r²SCAN-L predicts that GaCuAg (P-6m2, #187) has a density of states within about 0.2 eV of the Fermi energy of 0.282 states/eV per atom and a mean Fermi speed of 9.596 10⁵ m/s.

r²SCAN gives CuNiZr (I4mm, #107) (keeping the TiNiCu lattice) a density of states within about 0.2 eV of the Fermi energy of 0.401 states/eV per atom and a mean Fermi speed of 5.062 10⁵ m/s.

r²SCAN predicts that cupric oxide (P4_2/mmc, #131) (biaxial ε∥ = +3%, (100) plane) has a density of states within about 0.2 eV of the Fermi energy of 0.568 states/eV per atom, a mean Fermi speed of 2.862 10⁵ m/s, an E_strained − E_unstrained of 19.08 meV per atom and a ⟨σ∥⟩ (tension positive) of 9.180 GPa.

HSE06 gives AlRuMn (P4/nmm, #129) a density of states within about 0.2 eV of the Fermi energy of 0.629 states/eV per atom, a G_VRH of 145.9 GPa, a Young's modulus (Voigt–Reuss–Hill average) of 362.3 GPa, a second-order elastic constant C11 of 391.5 GPa, a second-order elastic constant C12 of 124.3 GPa and a second-order elastic constant C13 of 177.4 GPa.

HSE06 gives CdSb2 (P-3m1, #164) a density of states within about 0.2 eV of the Fermi energy of 0.379 states/eV per atom, a mean Fermi speed of 8.690 10⁵ m/s, a G_VRH of 19.54 GPa, a Young's modulus (Voigt–Reuss–Hill average) of 50.49 GPa, a second-order elastic constant C11 of 71.52 GPa and a second-order elastic constant C12 of 20.60 GPa.

PBEsol predicts that Pd2ZrCa (P4/mmm, #123) has a density of states within about 0.2 eV of the Fermi energy of 0.639 states/eV per atom, a G_VRH of 32.77 GPa, a Young's modulus (Voigt–Reuss–Hill average) of 87.14 GPa, a second-order elastic constant C11 of 130.4 GPa, a second-order elastic constant C12 of 80.45 GPa and a second-order elastic constant C13 of 54.61 GPa.

rVV10 predicts that MoPtTe4 (P-6m2, #187) has a density of states within about 0.2 eV of the Fermi energy of 0.489 states/eV per atom.

HISS+SOC gives ZnNiPdSr (R3m, #160) a density of states within about 0.2 eV of the Fermi energy of 0.367 states/eV per atom and a mean Fermi speed of 7.013 10⁵ m/s.

optB88-vdW+SOC gives SnCo2Sc (Fm-3m, #225) (under 5 GPa) a density of states within about 0.2 eV of the Fermi energy of 0.384 states/eV per atom, a maximum atom-resolved spin moment of 0.612 Bohr magnetons and a largest magnitude of the atomic orbital moment μL of 0.026 Bohr magnetons. Experiment gives SnCo2Sc (Fm-3m) at ambient pressure an ordered moment of 0.55 μB (for Co, magnetization at 5 K).

PBEsol predicts that AlNi4Sc (Cmmm, #65) has a density of states within about 0.2 eV of the Fermi energy of 0.584 states/eV per atom, a G_VRH of 80.62 GPa, a Young's modulus (Voigt–Reuss–Hill average) of 207.9 GPa, a νH of 0.290, an isotropic aggregate VP of 6.425 km/s and a polycrystalline shear wave velocity of 3.496 km/s.

HSE06 predicts that ZnAgPt2 (Pmm2, #25) has a density of states within about 0.2 eV of the Fermi energy of 0.276 states/eV per atom and a mean Fermi speed of 9.394 10⁵ m/s.

optPBE-vdW predicts that AlHf2SiGe (Imm2, #44) has a density of states within about 0.2 eV of the Fermi energy of 0.397 states/eV per atom.

r²SCAN predicts that InCu2Ag (Ama2, #40) has a density of states within about 0.2 eV of the Fermi energy of 0.305 states/eV per atom.

OFR2 predicts that MoIr4Al5 (P4/mmm) has a density of states within about 0.2 eV of the Fermi energy of 0.436 states/eV per atom.

WC predicts that ZnGa6La (P4/mmm, #123) has a density of states within about 0.2 eV of the Fermi energy of 0.338 states/eV per atom.

HISS predicts that LaBa3O4 (C2/m, #12) (-4.5% (001) biaxial strain, out-of-plane dimension fixed) has a density of states within about 0.2 eV of the Fermi energy of 0.195 states/eV per atom, an E_strained − E_unstrained of 60.39 meV per atom and a ⟨σ∥⟩ (tension positive) of -12.31 GPa.

HSE06 gives RhYLaGe (Amm2, #38) a density of states within about 0.2 eV of the Fermi energy of 0.494 states/eV per atom, a mean Fermi speed of 3.668 10⁵ m/s, a G_VRH of 38.18 GPa, a Young's modulus (Voigt–Reuss–Hill average) of 98.63 GPa, a νH of 0.292 and an isotropic aggregate VP of 4.302 km/s.

HSE06 predicts that LaCu4Ag2 (I4/mmm) has a density of states within about 0.2 eV of the Fermi energy of 0.516 states/eV per atom.

r²SCAN+SOC gives ScHf2N (P6_3/mmc, #194) a density of states within about 0.2 eV of the Fermi energy of 0.774 states/eV per atom.

r²SCAN+rVV10 gives HfNb2TaC4 (P3m1, #156) a density of states within about 0.2 eV of the Fermi energy of 0.467 states/eV per atom.

SOGGA predicts that AuAgCu (Imm2) has a density of states within about 0.2 eV of the Fermi energy of 0.264 states/eV per atom and a mean Fermi speed of 10.92 10⁵ m/s.

HSE06 predicts that HfTiGe2 (P2/m) has a density of states within about 0.2 eV of the Fermi energy of 0.264 states/eV per atom and a mean Fermi speed of 4.989 10⁵ m/s.

optB88-vdW gives TaAlGe (P4/nmm, #129) a density of states within about 0.2 eV of the Fermi energy of 0.418 states/eV per atom.

LDA+SOC gives Zr2AgZn (Pmm2) a density of states within about 0.2 eV of the Fermi energy of 0.849 states/eV per atom and a mean Fermi speed of 3.290 10⁵ m/s.

HISS predicts that nickel disilicide (Fm-3m, #225) (biaxial ε∥ = +1.5%, (110) plane) has a density of states within about 0.2 eV of the Fermi energy of 0.226 states/eV per atom, a mean Fermi speed of 7.667 10⁵ m/s, an E_strained − E_unstrained of 3.978 meV per atom and a ⟨σ∥⟩ (tension positive) of 4.115 GPa.

OFR2 predicts that cobalt sulfarsenide (Pmn2_1, #31) (shear strain of +3.6% between the [010] and [001] directions) has a density of states within about 0.2 eV of the Fermi energy of 0.057 states/eV per atom, an E_strained − E_unstrained of 7.766 meV per atom and a shearing stress of 4.758 GPa.

HSE06 gives TaNbMoAu (F-43m) a density of states within about 0.2 eV of the Fermi energy of 0.639 states/eV per atom and a mean Fermi speed of 4.318 10⁵ m/s.

rSCAN gives Pd5Ru (P-62m, #189) a density of states within about 0.2 eV of the Fermi energy of 1.864 states/eV per atom.

PBEsol gives CuWNbTa (P4mm, #99) a density of states within about 0.2 eV of the Fermi energy of 0.872 states/eV per atom, a mean Fermi speed of 3.202 10⁵ m/s, a G_VRH of 70.36 GPa, a Young's modulus (Voigt–Reuss–Hill average) of 190.5 GPa, a second-order elastic constant C11 of 319.1 GPa and a second-order elastic constant C12 of 196.8 GPa.

LDA+SOC predicts that ZrHfGeN (P-6m2, #187) (keeping the HfZrSnN lattice) has a density of states within about 0.2 eV of the Fermi energy of 0.403 states/eV per atom.

vdW-DF-C09 gives Sc2CaTe3 (P-3m1, #164) (keeping the CaY2Te3 lattice) a density of states within about 0.2 eV of the Fermi energy of 0.498 states/eV per atom.

r²SCAN-L gives cubic perovskite NbCaO3 a density of states within about 0.2 eV of the Fermi energy of 0.251 states/eV per atom.